GGA-PBEsol run on ZnHgCdTe3 [Cm] finished: volume = 32.0 Å³ per atom
HSE run on GaPt2CaSi [I4mm] finished: volume = 17.8 Å³ per atom
PET-MAD-S 1.6 (machine-learned potential) run on K2NaCl3 [I4/mmm] finished: volume = 28.3 Å³ per atom
GGA-PBEsol run on Ag3Al3Ti2 [Pm] (remark: doubtful: the cells may differ in a second way, such as a distortion that only some of them made, so their differences needn't come from the stated change) finished: volume = 16.1 Å³ per atom
MACE-MPA-0 (machine-learned potential) run on Al4NiRhRu2 [Pmm2], -1% uniaxial strain along [100] finished: volume = 13.2 Å³ per atom
HISS run on VCa2O3 [Immm], -1.6% uniaxial strain along [010] finished: volume = 12.2 Å³ per atom
SOGGA run on K2NiF4-type C2S [I4/mmm] finished: volume = 10.5 Å³ per atom [measured: Ca2SiO4 (P21/c): volume 12.36 Å³/atom (diffraction)]
DFT-LDA run on GaMnV [I4mm] finished: volume = 12.0 Å³ per atom
r²SCAN run on AlCuZn [Ama2] finished: volume = 13.4 Å³ per atom
DFT-LDA run on SnAu2Sb [R-3m] finished: volume = 22.0 Å³ per atom
HSE run on Cu2ScSi2 [Fmmm] finished: volume = 14.7 Å³ per atom
PET-OMAD-S (machine-learned potential) run on RuLuRbH6 [F-43m] finished: volume = 10.8 Å³ per atom